Cs2Ba3Sr3 in R3m, +2% uniaxial strain along [0001]; PET-OMat-S (machine-learned potential); volume: 68 Å^3/atom
Ni₃Co₃Fe₂ in Pmmm, ε_[100] = +1.2%, uniaxial; PBE; volume: 11 Å^3/atom
TaNbCN in P3m1, +1.2% uniaxial strain along [0001]; r²SCAN; volume: 11 Å^3/atom
Co₃RuSi₈ in R3̄m, under 7.5 GPa pressure; PBE; volume: 13 Å^3/atom
ordered W₀.₅Mo₀.₅Si₂ in C2/m, -1.5% biaxial strain parallel to (001); PET-MAD-S 1.6 (machine-learned potential); volume: 13 Å^3/atom
Sc₂Ge₂S₅ in P3̄m1; LDA; volume: 19 Å^3/atom
Al₅Ni₂ in P6₃/mmc; EAM (force field) (remark: doubtful: it relaxed to a cell whose proportions differ from the given one's by over 8%); volume: 16 Å^3/atom
ordered In₀.₄Ga₀.₄Al₀.₂Sb in Imm2, +3% biaxial strain parallel to (001); PBE+D3(BJ); volume: 33 Å^3/atom
TiSiC₂ in P6₃mc; PET-MAD-S 1.6+D3(BJ) (machine-learned potential); volume: 12 Å^3/atom
Al₂MgS₂Se₂ in R3̄m, -0.8% biaxial strain parallel to (0001); LDA; volume: 22 Å^3/atom
TlGeI₃ in P2₁/m; PBEsol; volume: 38 Å^3/atom
selenium in Pbam; PBE+D3(BJ); volume: 22 Å^3/atom; vs experimental value: Se (P21/c): volume = 30.28 Å³/atom (diffraction)
SnSiGe8C2 in Cm, -0.8% biaxial strain in the (010) plane; PET-MAD-S 1.6 (machine-learned potential); volume: 19 Å^3/atom
SnC in P3m1; PET-OMat-S (machine-learned potential); volume: 17 Å^3/atom
ZrSn2SiO8 in P3m1; SevenNet-0 (machine-learned potential); volume: 26 Å^3/atom
B27 titanium monosilicide, under 20 GPa pressure; PBE; volume: 13 Å^3/atom